1. ScGaO3 [P63/mmc], (10-10) surface: DFT-r2SCAN surface energy 1.31 J/m²
2. trigonal Ga2Mg3O18Te4 [P321, trigonal]: DFT-HSE06 calculated least direct gap 3.24 eV, calculated band gap with spin-orbit coupling 3.19 eV
3. K2HgSiO4 [I-4]: NEVPT2 energy of Co²⁺'s ⁴T1(F) band 0.85 eV, energy of Co²⁺'s ⁴T1(P) band 2.51 eV
4. triclinic As14Bi10O35 [P1, triclinic]: DFT-r2SCAN formation energy -1.29 eV per atom
5. Cs2Hf8NiBe7HgTe8 [P1]: r2SCAN+rVV10 formation energy -0.70 eV per atom
6. NbNi6Al [Fm-3m]: DFT-r2SCAN magnetic moment 0.00 μB per atom
7. filled β-Mn-type Mo3NPt2: DFT-r2SCAN bulk modulus 318 GPa
8. TiNiRh2 [Cmcm]: DFT-r2SCAN bulk modulus 225 GPa
9. hexagonal CeNi3 [P6_3/mmc, hexagonal]: r2SCAN+rVV10 bulk modulus 142 GPa
10. cubic Mg13O14Ti3 [Pm-3m, cubic]: DFT-r2SCAN shear modulus 123 GPa, Young's modulus 293 GPa
11. hexagonal GeO2: DFT-r2SCAN density 4.26 g/cm³, energy above competing phases 58 meV/atom, cohesive energy 4.95 eV/atom; vs lab value: density 4.25 g/cm³ (hexagonal, 298 K), cohesive energy 4.9094 eV per atom (hexagonal, 0 K)
12. orthorhombic Ba3O8 [Pmmm, orthorhombic]: DFT-r2SCAN density 4.81 g/cm³, energy above competing phases 42 meV/atom, cohesive energy 4.29 eV/atom
13. tetragonal Ba2InPt2Zn [P-4m2, tetragonal]: DFT-r2SCAN calculated band gap 0.00 eV
14. KAlW2O8 [R-3m]: DFT-r2SCAN magnetic moment 0.00 μB per atom
15. trigonal Ga2GeNi2(01-12) [P-3m1, trigonal], no spin: DFT-r2SCAN surface energy 1.11 J/m²
16. monoclinic AgKO4SiZn [Pc, monoclinic]: DFT-HSE06 magnetic moment 0.00 μB per atom
17. In3Ir(BO3)4 [P-1]: DFT-r2SCAN shear modulus 82 GPa, Young's modulus 215 GPa
18. trigonal CdSe [P3_121, trigonal]: r2SCAN+rVV10 volume 24.1 Å³ per atom; vs lab value: CdSe (P63mc): volume 28.05 Å³/atom (diffraction)
19. α-Cs2MoO4 [Pnma]: r2SCAN+rVV10 bulk modulus 26 GPa
20. tetragonal Cl5Cs3Mg [I4/mcm, tetragonal]: r2SCAN+rVV10 magnetic moment 0.00 μB per atom
21. Zn2Ge2AsP3 [C2]: DFT-r2SCAN calculated least direct gap 1.51 eV
22. Sc2CoGa [Fm-3m], neutral Co vacancy: DFT-r2SCAN change of the net moment by a vacancy 1.25 μB
23. orthorhombic Cu3MnRb6S8Se4Ta2(010) [Fddd, orthorhombic]: DFT-r2SCAN surface energy 0.25 J/m²
24. orthorhombic Cr2GeO6 [Pmn2_1, orthorhombic]: DFT-r2SCAN bulk modulus 253 GPa